Within rVV10, CCl<sub>3</sub>F<sub>3</sub>Ge (C2/m) is found to have a V/N of 21.1 Å³ per atom.
In<sub>6</sub>AlAs<sub>2</sub>P<sub>5</sub> (Cm) was studied in SevenNet-0 (machine-learned potential), where its V/N equals 26.3 Å³ per atom.
CaSb4 (P21/c) was studied in PBEsol, where its V/N equals 34.9 Å³ per atom.
LaGa2 (P6/mmm) (-2% uniaxial strain along [1-100]) was studied in r²SCAN, where its V/N equals 23.7 Å³ per atom. Measurements on unstrained LaGa2 (P6/mmm) find a volume of 23.72 Å³/atom (293 K, diffraction).
Within r²SCAN, WNi<sub>2</sub>Si<sub>2</sub> (I4/mmm) is found to have a V/N of 12.2 Å³ per atom.
Within PBEsol, NaO<sub>2</sub>I (C2/c) is found to have a V/N of 16.2 Å³ per atom.
Within PBEsol, TeS<sub>3</sub>O<sub>8</sub> (C2) is found to have a V/N of 16.8 Å³ per atom.
Cs<sub>2</sub>NaZnF<sub>6</sub> (Fm-3m) (+1% (111) biaxial strain) was studied in r²SCAN, where its V/N equals 16.7 Å³ per atom.
Nb2Mo3 (R-3m) was studied in HSE06, where its V/N equals 16.3 Å³ per atom.
Within PBEsol, ZrRuCo4 (F-43m) (-1% biaxial strain in the (001) plane) is found to have a V/N of 12.3 Å³ per atom.
Mn<sub>3</sub>Pd<sub>4</sub> (C2/m) was studied in PBEsol (remark: not the ground state), where its V/N equals 14.5 Å³ per atom.
Ag<sub>2</sub>CdSiSe<sub>2</sub>Te<sub>2</sub> (Pm) was studied in r²SCAN, where its V/N equals 28.5 Å³ per atom.
Ta4Al2CN (P312) was studied in r²SCAN, where its V/N equals 14.0 Å³ per atom.
Within LDA, Ta8SeS3 (I4mm) (at 3 GPa) is found to have a V/N of 16.1 Å³ per atom.
Cs<sub>2</sub>PbTe<sub>2</sub> (Ibam) (-1.2% (001) biaxial strain) was studied in PET-MAD-S 1.6 (machine-learned potential), where its V/N equals 50.2 Å³ per atom.
Tl3ClBr2 (P-3m1) was studied in SevenNet-l3i5 (machine-learned potential), where its V/N equals 37.2 Å³ per atom.
CoNi<sub>2</sub>Ga (P4/mmm) was studied in MS-B86bl, where its V/N equals 11.4 Å³ per atom.
Within PET-OMat-S (machine-learned potential), CaZn<sub>5</sub>Se<sub>2</sub>Te<sub>4</sub> (P3m1) is found to have a V/N of 29.5 Å³ per atom.
Within r²SCAN, MoWC2 (P-6m2) is found to have a V/N of 10.4 Å³ per atom.
V<sub>7</sub>Cu (I4/mmm) was studied in vdW-DF2, where its V/N equals 14.0 Å³ per atom.
Within r²SCAN, BaSrPbF<sub>6</sub> (Imm2) (uniaxial [100] strain of -1%) is found to have a V/N of 17.6 Å³ per atom.
Within PET-OMAD-S (machine-learned potential), ordered ZrTa<sub>0.5</sub>Nb<sub>0.5</sub>Ge (Immm) (-2.4% (001) biaxial strain) is found to have a V/N of 17.6 Å³ per atom.
Within N12, MoCr<sub>2</sub>InB<sub>4</sub> (Pmmm) is found to have a V/N of 10.0 Å³ per atom.
Ti<sub>3</sub>Re<sub>8</sub>Al (P3m1) (-1.5% (0001) biaxial strain) was studied in r²SCAN, where its V/N equals 15.8 Å³ per atom.